Computed values

| compound | symmetry | case | observed | method | result |
|---|---|---|---|---|---|
| Ta2Co | I4/mcm | - | a = 6.116, c = 4.969 Å (diffraction) | DFT (PBEsol) | lattice constant a 6.059 Å; lattice constant c 4.922 Å; density 15.47 g/cm³; mean distance to the nearest neighbour 2.544 Å |
| ordered In0.5Al0.5N | R-3m | - | - | DFT (PBEsol) | lattice constant a 3.076 Å; lattice constant c 15.28 Å; density 6.759 g/cm³; mean distance to the nearest neighbour 2.140 Å; shortest distance from Al to its first shell of neighbours 2.090 Å; longest distance from Al to its first shell of neighbours 2.090 Å |
| CuAl3 | I4/mmm | - | - | DFT (PBEsol) | lattice constant a 3.897 Å; lattice constant c 7.794 Å; density 4.054 g/cm³; mean distance to the nearest neighbour 2.756 Å |
| TaMo3N4 | P-6m2 | - | - | r2SCAN meta-GGA | lattice constant a 2.871 Å; lattice constant c 11.42 Å; density 10.69 g/cm³; mean distance to the nearest neighbour 2.171 Å |
| zinc-blende AlP | F-43m | - | a = 5.451 Å (sphalerite, 298 K), density 2.4 g/cm³ (cubic, 300 K) | DFT (PBEsol) | lattice constant a 5.469 Å; density 2.353 g/cm³; mean distance to the nearest neighbour 2.368 Å |
| Ru2IrNi | P3m1 | - | - | DFT (PBEsol) | lattice constant a 2.678 Å; lattice constant c 8.318 Å; density 14.56 g/cm³; mean distance to the nearest neighbour 2.564 Å |
| monteponite (CdO) | - | - | a = 4.69 Å (sodium chloride structure, 298 K), density 8.15 g/cm³ (293 K, crystalline) | r2SCAN meta-GGA | lattice constant a 4.706 Å; density 8.184 g/cm³; mean distance to the nearest neighbour 2.353 Å; shortest distance from Cd to its first shell of neighbours 2.353 Å; longest distance from Cd to its first shell of neighbours 2.353 Å |
| Ruddlesden-Popper Sr2TiO4 | - | - | a = 3.88, c = 12.6 Å (K2NiF4 type, X-ray diffraction), density 4.7 g/cm³ | DFT (PBEsol) | lattice constant a 3.876 Å; lattice constant c 12.52 Å; density 5.069 g/cm³; mean distance to the nearest neighbour 2.100 Å; shortest distance from Ti to its first shell of neighbours 1.938 Å; longest distance from Ti to its first shell of neighbours 1.984 Å |
| galena (PbS) | Fm-3m | at 1 GPa | PbS (galena, Fm-3m) at ambient pressure: a = 5.936 Å, density 7.6 g/cm³ | DFT (PBEsol) | lattice constant a 5.871 Å; density 7.851 g/cm³; mean distance to the nearest neighbour 2.936 Å; shortest distance from S to its first shell of neighbours 2.936 Å; longest distance from S to its first shell of neighbours 2.936 Å; change in volume -1.582 % |
| D022 TiAl3 | I4/mmm | at 1.5 GPa | TiAl3 (D0_22, I4/mmm) at ambient pressure: density 3.369 g/cm³; TiAl3 (I4/mmm) at ambient pressure: a = 3.848, c = 8.596 Å | DFT (PBEsol) | lattice constant a 3.799 Å; lattice constant c 8.517 Å; density 3.479 g/cm³; mean distance to the nearest neighbour 2.687 Å; shortest distance from Al to its first shell of neighbours 2.687 Å; longest distance from Al to its first shell of neighbours 2.854 Å |
| InBPSb | R3m | -1.5% biaxial strain in the (0001) plane | - | DFT (PBEsol) | lattice constant a 3.841 Å; lattice constant c 19.69 Å; density 5.513 g/cm³; mean distance to the nearest neighbour 2.175 Å; shortest distance from P to its first shell of neighbours 1.948 Å; longest distance from P to its first shell of neighbours 1.948 Å |
| LiMgPdSn | F-43m | - | a = 6.42 Å (diffraction) | DFT (PBEsol) | lattice constant a 6.427 Å; density 6.414 g/cm³; mean distance to the nearest neighbour 2.783 Å |
| γ-TiAl | P4/mmm | - | TiAl (tetragonal P4/mmm): a = 2.831, c = 4.067 Å (phase in multiphase Ta-doped Ti-Al alloy, XRD Rietveld refinement); TiAl (γ, P4/mmm): density 3.7 g/cm³ | DFT (PBEsol) | lattice constant a 2.798 Å; lattice constant c 4.031 Å; density 3.939 g/cm³; mean distance to the nearest neighbour 2.798 Å; mean distance from Ti to its 12 nearest neighbours 2.815 Å |
| anatase (TiO2) | - | - | a = 3.782, c = 9.502 Å (anatase, single crystal, diffraction), density 3.9 g/cm³ (anatase, theoretical density) | DFT (PBEsol) | lattice constant a 3.773 Å; lattice constant c 9.564 Å; density 3.896 g/cm³; mean distance to the nearest neighbour 1.930 Å; shortest distance from O to its first shell of neighbours 1.930 Å; longest distance from O to its first shell of neighbours 1.985 Å |
| B2 NiAl | - | at 7.5 GPa | NiAl (Pm-3m) at ambient pressure: a = 2.88 Å, density 5.86 g/cm³ | DFT (PBEsol) | lattice constant a 2.824 Å; density 6.315 g/cm³; mean distance to the nearest neighbour 2.446 Å; shortest distance from Al to its first shell of neighbours 2.446 Å; longest distance from Al to its first shell of neighbours 2.446 Å; change in volume -3.963 % |
| wurtzite SiC | - | +3% biaxial strain in the (0001) plane | unstrained SiC (2H, P63mc): a = 3.08 Å (approximate value), density 3.214 g/cm³ | DFT (PBEsol) | lattice constant a 3.168 Å; lattice constant c 5.017 Å; density 3.054 g/cm³; mean distance to the nearest neighbour 1.904 Å; shortest distance from Si to its first shell of neighbours 1.904 Å; longest distance from Si to its first shell of neighbours 1.926 Å |
| rock-salt SrS | Fm-3m | - | a = 6.019 Å, density 3.643 g/cm³ | DFT (PBEsol) | lattice constant a 5.978 Å; density 3.722 g/cm³; mean distance to the nearest neighbour 2.989 Å |
| Zn2SSe | P3m1 | - | - | DFT (PBEsol) | lattice constant a 3.875 Å; lattice constant c 6.370 Å; density 4.847 g/cm³; mean distance to the nearest neighbour 2.348 Å; shortest distance from Se to its first shell of neighbours 2.409 Å; longest distance from Se to its first shell of neighbours 2.443 Å |
| C15 ZrZn2 | - | - | a = 7.394 Å (MgCu2 type (C15)), density 7.16 g/cm³ (cubic) | DFT (PBEsol) | lattice constant a 7.278 Å; density 7.648 g/cm³; mean distance to the nearest neighbour 2.721 Å |
| LaRu2P2 | I4/mmm | - | a = 4.025, c = 10.662 Å (ThCr2Si2-type tetragonal, powder X-ray diffraction) | DFT (PBEsol) | lattice constant a 4.015 Å; lattice constant c 10.58 Å; density 7.844 g/cm³; mean distance to the nearest neighbour 2.495 Å |
| hcp Lu | - | at 8 GPa | Lu (P63/mmc) at ambient pressure: a = 3.505, c = 5.549 Å; Lu (hexagonal, P63/mmc) at ambient pressure: density 9.841 g/cm³ | DFT (PBEsol) | lattice constant a 3.296 Å; lattice constant c 5.139 Å; density 12.02 g/cm³; mean distance to the nearest neighbour 3.198 Å; shortest distance from Lu to its first shell of neighbours 3.198 Å; longest distance from Lu to its first shell of neighbours 3.296 Å |
| normal spinel MgAl2O4 | - | at 3 GPa | MgAl2O4 (face-centred cubic, Fd-3m) at ambient pressure: a = 8.083 Å; MgAl2O4 (spinel, Fd-3m) at ambient pressure: density 3.6 g/cm³ (298 K) | DFT (PBEsol) | lattice constant a 8.065 Å; density 3.603 g/cm³; mean distance to the nearest neighbour 1.917 Å; shortest distance from O to its first shell of neighbours 1.915 Å; longest distance from O to its first shell of neighbours 1.932 Å; change in volume -1.502 % |
| Ru | - | - | a = 2.7, c = 4.27 Å (hcp, 298 K), density 12.3 g/cm³ (hcp, 293 K) | DFT (PBEsol) | lattice constant a 2.689 Å; lattice constant c 4.250 Å; density 12.61 g/cm³; mean distance to the nearest neighbour 2.632 Å; shortest distance from Ru to its first shell of neighbours 2.632 Å; longest distance from Ru to its first shell of neighbours 2.689 Å |
| hexagonal close-packed Ag | - | - | a = 2.93, c = 4.79 Å (diffraction); Ag (phase not stated): density 10.5 g/cm³ (293 K, cubic) | DFT (PBEsol) | lattice constant a 2.851 Å; lattice constant c 4.739 Å; density 10.74 g/cm³; mean distance to the nearest neighbour 2.851 Å; shortest distance from Ag to its first shell of neighbours 2.851 Å; longest distance from Ag to its first shell of neighbours 2.885 Å |